Calculated properties

TaCr2 (space group P63/mmc) by GGA-PBEsol -> volume 13.4 Å³ per atom [measured: volume = 14.11 Å³/atom (diffraction)]
ZrTiTe3Se, sheet by HSE03 (remark: doubtful: the k-points may have missed a band edge, or a crossing of bands) -> ionization potential 5.03 eV
TaWS2Se2 (space group P-6m2) by PBE+D3(BJ) -> density of states within about 0.4 eV of the Fermi level 0.383 states/eV per atom
GaTaO4 (space group I41/amd), (110) surface, 9.1 Å film by r2SCAN+D3(BJ)+SOC -> calculated band gap 3.95 eV [measured: bulk GaTaO4 (P2/c): band gap = 4.61 eV (powder, diffuse reflectance)]
GeTiO4 (space group Cmmm) by GGA-PBEsol -> volume 9.9 Å³ per atom
IrLaSi3 (space group I4mm), (100) surface plane, 8.6 Å thick layer by r²SCAN -> density of states within about 0.2 eV of the Fermi level 0.428 states/eV per atom
CuPt-type GaInP2, (11-20) surface plane, 10.0 Å thick layer by LDA -> electron affinity 4.45 eV
Al2CO (space group P-6m2), nitrogen-on-carbon substitution, 1 out of 8 by r²SCAN -> calculated widest gap near the Fermi level 2.348 eV, calculated gap between filled and empty levels 0.000 eV
Hf2Ti2CN3 (space group R-3m) by GGA-PBE -> density of states within about 0.4 eV of the Fermi level 0.324 states/eV per atom
Ga2In2P3As (space group R3m), neutral vacant indium site (next to 4 P), 32-atom supercell, referenced to the pure elements by GGA-PBEsol -> defect formation energy 3.52 eV
NbWC (space group P4/nmm), Ta substituting for Nb, 1 in 8 by GGA-PBEsol -> substitution energy -0.04 eV
rock-salt CrN by GGA-PBEsol (remark: not the ground state) -> lattice constant a 4.061 Å [measured: a = 4.14 Å (X-ray diffraction)]
TaNbC2 (space group P4/mmm) by GGA-PBEsol -> density of states within about 0.4 eV of the Fermi level 0.345 states/eV per atom
ZrHfO4 (space group P21) by GGA-PBEsol -> lattice constant a 5.103 Å, lattice constant b 5.187 Å, lattice constant c 5.269 Å, density 8.059 g/cm³, mean distance to the nearest neighbour 2.075 Å, β of the conventional cell 99.58 °
TiRe (space group Cmmm), (010) surface, 4.6 Å film by GGA-PBE -> density of states within about 0.2 eV of the Fermi level 1.727 states/eV per atom
SnSi2Ge3 (space group P3m1), (11-20) surface plane, H-passivated thin film, t = 4.1 Å by GGA-PBEsol -> surface energy relative to the bulk and H2 molecules 0.250 J/m²
hexagonal close-packed Ag, (11-20) surface plane, 4.3 Å thick layer by BLYP (remark: doubtful: it includes the strain energy of another functional's geometry) -> surface energy 0.38 J/m² [measured: Ag (Fm-3m): mean surface energy = 1.14 J/m² (crystal-vapor)]
body-centered cubic Ta, (110) surface plane, 7.0 Å thick layer by GGA-PBEsol -> surface energy 2.60 J/m² [measured: Ta (bcc, Im-3m): mean surface energy = 2.8 J/m²]
rutile-type IrO2, neutral vacant iridium site, supercell size: 24 atoms, chemical potential limit: O-rich by GGA-PBEsol -> defect formation energy 0.45 eV
BiZnCaF (space group P4/nmm), (100) surface plane, 8.4 Å thick layer by HSE06@PBE -> calculated smallest direct gap 0.551 eV
Y2Al3N5 (space group R-3m), neutral Al vacancy (site 1 of 2), 40-atom cell, from the pure elements by MACE-MPA-0 (machine-learned potential) -> defect formation energy 5.71 eV
Ga3Pd7 (space group C2/m), (010) surface plane, 4.1 Å thick layer by vdW-DF -> density of states within about 0.2 eV of the Fermi level 0.441 states/eV per atom
BiSbTe3 (space group C2/m), free-standing 2D crystal, 2-layer-thick film by optB86b-vdW -> ionization potential 4.95 eV
rhombohedral TiBaO3, iron-on-titanium substitution, 1 out of 7 by RPBE -> net spin moment of the cell 4 μB, largest spin moment on one atom 3.144 μB